Computed values

VNbZr$_2$C$_2$N$_2$ (P2/m, no. 10), 2:2 superlattice by r²SCAN => V/N 11 Å³ per atom
Co$_2$RuFeSc$_8$ (P422, no. 89), 1:1 superlattice by GGA-PBEsol => V/N 18 Å³ per atom
B19 AuTi martensite by EAM (force field) => V/N 18 Å³ per atom [measured: AuTi (Pm-3m): volume = 17.23 Å³/atom (diffraction)]
ordered Ta$_{0.5}$Nb$_{0.5}$S$_2$ (P-6m2, no. 187), 3:3 superlattice by r2SCAN+D3(BJ) => V/N 19 Å³ per atom
Ni$_2$Mn$_2$Pt (P4/m, no. 83), 1:1 superlattice by PET-OMat-S (machine-learned potential) => V/N 13 Å³ per atom
Mo2CoNi (I4/mmm) by GGA-PBEsol => V/N 13 Å³ per atom
Pd$_2$B (Pnnm, no. 58) by MACE-MPA-0 (machine-learned potential) => V/N 13 Å³ per atom [measured: volume = 12.47 Å³/atom (diffraction)]
CaMgLa2Ga8 (P-4m2), 2 + 2 superlattice by r²SCAN => V/N 21 Å³ per atom
Rh$_2$Ir$_2$ZrY$_3$ (P4/mmm, no. 123), 4:4 superlattice by r²SCAN => V/N 19 Å³ per atom
Mo$_3$Nb (P4/mmm, no. 123) by r²SCAN => V/N 16 Å³ per atom
Co$_2$Mn (Fmmm, no. 69) by PET-OMat-S (machine-learned potential) => V/N 11 Å³ per atom
rock-salt SrO by MACE-MPA-0+D3(BJ) (machine-learned potential) => V/N 17 Å³ per atom [measured: volume = 17.19 Å³/atom (298 K, diffraction)]
Ga$_2$CdZnO$_5$ (R3m, no. 160), 1:1 superlattice by r²SCAN => V/N 12 Å³ per atom
BSiGeAs (I2$_1$2$_1$2$_1$, no. 24), 1:1 superlattice by HSE06 => V/N 17 Å³ per atom
montroydite (HgO) (Pnma) by LDA => V/N 14 Å³ per atom [measured: volume = 16.07 Å³/atom (diffraction)]
BiNbTi (P4/nmm, no. 129) by r²SCAN => V/N 20 Å³ per atom